Computed values

According to HSE06, Mg2CdZnO4 in P4/mmm has a calculated min. direct gap of 3.925 eV.
At the HSE06 level, SnSi3O8 in C2/m shows a calculated min. direct gap of 5.315 eV.
At the r2SCAN+rVV10 level, MoWSe3Te in P3m1 shows a mean atomic volume of 21.9 A^3/atom.
At the PBE level, Mn3CdS4 in P-3m1 (at a pressure of 1.5 GPa) shows a net magnetization of 0.62 Bohr magnetons per atom.
At the PBE level, Sn2GeO3 in P-6m2 shows an electronic density of states near the Fermi level (within about 0.2 eV) of 0.125 states/eV per atom.
At the PET-OMat-S (machine-learned potential) level, ZrGeO4 in Cmmm (at a pressure of 3 GPa) shows a mean atomic volume of 11.3 A^3/atom. Measurements on ZrGeO4 (I41/a) at ambient pressure find a volume of 10.41 Å³/atom (diffraction).
According to PBEsol, PtPdNi2Si4 in Pm has an electronic density of states near the Fermi level (within about 0.2 eV) of 0.270 states/eV per atom.
According to PBE, Mg2GeSiO6 in R3 has a calculated VBM–CBM gap of 4.41 eV.